DFT results

- LaGaO$_3$ (Pm-3m): DFT-PBEsol V/N 11.6 Å3/atom [expt.: LaGaO3 (Pnma): volume 11.78 Å³/atom (diffraction)]
- Cu$_5$Au$_5$Sn$_2$ (P2): DFT-PBEsol V/N 15.5 Å3/atom
- Cs$_2$CdTe$_2$ (Ibam): DFT (r2SCAN) V/N 46.5 Å3/atom
- Ru$_7$Ni (Fm-3m): DFT-PBEsol V/N 13.1 Å3/atom